Simulation summary

HSEsol predicts that HgBaO₂ [P3̄1m] has a volume per atom of 20.8 Å3/atom. Experimentally, HgBaO2 (P6322) has a volume of 20.59 Å³/atom (diffraction). r2SCAN gives BeK₂SiS₄ [C2] a modulus of elasticity in shear of 11 GPa and a Young's modulus (Y) of 28 GPa. r2SCAN+rVV10 gives NbAcO₄ [I4₁/a] a volume per atom of 15.1 Å3/atom. PBE gives Fe₂OBr₄ [P1] a ΔEf of -0.65 eV per atom. r2SCAN+rVV10 gives BiBeO2Cl [C2221] a crystallographic density Dx of 6.81 g cm⁻³, a ΔE vs. competing phases of 207 meV per atom and an atomisation energy per atom of 4.59 eV per atom. r2SCAN predicts that LuOF [R3̄m] has a crystallographic density Dx of 9.29 g cm⁻³, a ΔE vs. competing phases of 14 meV per atom and an atomisation energy per atom of 6.77 eV per atom. r2SCAN predicts that CaRhBi [P-62m] has a crystallographic density Dx of 8.58 g cm⁻³, a ΔE vs. competing phases of 31 meV per atom, an atomisation energy per atom of 3.89 eV per atom and a D(EF) of 0.47 per eV per atom. r2SCAN gives FeCuS₂ [P4̄2m] a ΔEf of -0.51 eV per atom. Measurements on FeCuS2 (I-42d) find a formation enthalpy of -193.6 kJ/mol, or -0.5016 eV/atom (298.15 K).